First-principles data

* MgTl$_{2}$SiTe$_{4}$ (I$\bar{4}$2m, No. 121): r2SCAN direction-averaged hole mass m$_{h}$ (harmonic mean) 0.541 m_0
* half-Heusler TaIrGe, Ir-site Pt, sublattice concentration 1/8: r2SCAN (remark: doubtful) substitutional energy 1.22 eV
* MgPtSn (P$\bar{6}$2m, No. 189): PBEsol lowest ω$_{opt}$(Γ) (< 0 if imaginary) 59.27 1/cm
* (100) Hf$_{4}$Rh$_{3}$Zn surface (I4/mmm, No. 139), 4.6 Å thick film: r2SCAN γ$_{surf}$ 1.61 J m-2
* Hf3Ta4C7 (P-1), Sc substituting for Hf (site 2 of 2), 1 in 6: PBEsol D(E) averaged from about 0.4 eV below to about 0.4 eV above E$_{F}$ 0.263 states/eV per atom
* (11$\bar{2}$0) MgCuP surface (P6$_{3}$mc, No. 186), 9.9 Å thick film: r²SCAN+rVV10 (remark: doubtful: the cells may differ in a second way, such as a distortion that only some of them made, so their differences needn't come from the stated change) γ$_{surf}$ 1.02 J m-2
* MnAuSe$_{4}$ (P2/m, No. 10): PET-OMat-S (machine-learned potential) bulk modulus B 28 GPa
* Zr$_{4}$InGeN$_{2}$ (P$\bar{6}$m2, No. 187), neutral N vacancy, 32-site supercell: r2SCAN avg. 1NN radial relaxation around the defect (+ outward, − inward) 0.047 Å, largest atomic shift in the host crystal 0.059 Å
* ordered CdS$_{0.75}$Se$_{0.25}$ (Cm, No. 8): evGW0@r²SCAN lowest photon energy hν with α ≥ 10 μm⁻¹ 3.332 eV, reflectance (589 nm) 19.49 %, index of refraction at 589 nm 2.570, k at 589 nm 0.151, index of refraction at 193 nm 2.729, k at 193 nm 1.521 [experimental value: CdS0.75Se0.25 (alloy, P63mc): refractive index = 2.32 (film, transmission)]
* Mn$_{6}$ZnGeN$_{2}$ (P4/mmm, No. 123), neutral N antisite on the Zn site, 40-site supercell: HSE06 total spin magnetic moment of the cell 93.43 Bohr magnetons, maximum atom-resolved spin moment 3.852 Bohr magnetons
* (11$\bar{2}$0) BaTaRhO$_{6}$ surface (P312, No. 149), 7.9 Å thick film: HSE06 maximum atom-resolved spin moment 0.436 Bohr magnetons
* Ba2P (Fd-3m), (001) surface, 16.4 Å film: WC E$_{vac}$ − E$_{F}$ 0.66 eV
* BaMgAsH (P4/nmm): LDA (remark: without LO-TO splitting) maximum zone-center phonon frequency (no LO-TO splitting) 829 1/cm
* TiMoS4 (Cm), sheet, 1 layer: r²SCAN+D3(BJ) E$_{vac}$ − E$_{CBM}$ 6.15 eV
* NiSeO$_{4}$ (Cmcm, No. 63): PBEsol+SOC maximum atom-resolved spin moment 1.585 Bohr magnetons, magnitude of the largest atomic orbital magnetic moment 0.166 Bohr magnetons
* Ca2VMnO7 (Cm), neutral Ca interstitial, 33-atom cell, from the pure elements: optB88-vdW (remark: doubtful: it includes the strain energy of another functional's geometry) formation energy E$_{f}$ -3.74 eV
* CaNiO3 (R-3c), (11-20) surface, 10.6 Å film: LDA E$_{vac}$ − E$_{F}$ 6.51 eV
* (100) MgZn$_{2}$Te$_{3}$ surface (I$\bar{4}$m2, No. 119), 6.5 Å thick film: LDA (remark: doubtful: it includes the strain energy of another functional's geometry) γ$_{surf}$ 0.49 J m-2
* Nb$_{2}$W$_{2}$Mo$_{3}$C$_{7}$ (P3m1, No. 156): r²SCAN+SOC (remark: doubtful: it includes the strain energy of another functional's geometry) E$_{f}$ -0.22 eV atom⁻¹
* AgInTe2 (R3m): PBEsol cell volume per atom 33.1 Å^3/atom [experimental value: AgInTe2 (I-42d): volume = 33.02 Å³/atom (diffraction)]
* Ag2SiTe3 (Cmc21), (010) surface, 11.4 Å film: HSE06 calculated bandgap 1.50 eV
* Nb$_{2}$PdS$_{6}$ (C2/m, No. 12): r²SCAN+D3(BJ) cell volume per atom 19.3 Å^3/atom
* orthorhombic Pt₂SeSO₈ (Amm2, no. 38): r²SCAN+D3(BJ) cell volume per atom 11.7 Å^3/atom
* VSb2Se4 (P-1), W substituting for V (site 1 of 2), 1 in 4: vdW-DF-C09 maximum atom-resolved spin moment 2.566 Bohr magnetons
* (010) BaAg$_{2}$Te$_{2}$ surface (Pnma, No. 62), 4.6 Å thick film: HSE06 (remark: doubtful: it includes the strain energy of another functional's geometry) γ$_{surf}$ 0.35 J m-2
* ordered K$_{0.5}$Rb$_{0.5}$LiTe (P4mm, No. 99): LDA effective mass of electrons 0.23 m_0
* TiV3N2 (Imma): mBEEF (remark: doubtful: it includes the strain energy of another functional's geometry) E$_{f}$ -1.03 eV atom⁻¹
* (110) Ba$_{2}$PoMnO$_{6}$ surface (Fm$\bar{3}$m, No. 225), 5.8 Å thick film: PBEsol+SOC (remark: not the ground state; doubtful: it includes the strain energy of another functional's geometry) γ$_{surf}$ 0.85 J m-2
* Ti$_{4}$PdZn (P4/mmm, No. 123): r²SCAN+D3(BJ) D(E) averaged from about 0.4 eV below to about 0.4 eV above E$_{F}$ 0.664 states/eV per atom
* Mg$_{14}$ZnSi (P$\bar{6}$m2, No. 187): PBEsol D(E) averaged from about 0.4 eV below to about 0.4 eV above E$_{F}$ 0.411 states/eV per atom
* Hf3Ta2NbC6 (P3m1), Sc substituting for Hf (site 2 of 3), 1 in 9: PBEsol substitutional energy 0.60 eV
* (001) ScCr$_{2}$Te$_{4}$ surface (C2/m, No. 12), 12.2 Å thick film: HSE12s E$_{vac}$ − E$_{F}$ 5.12 eV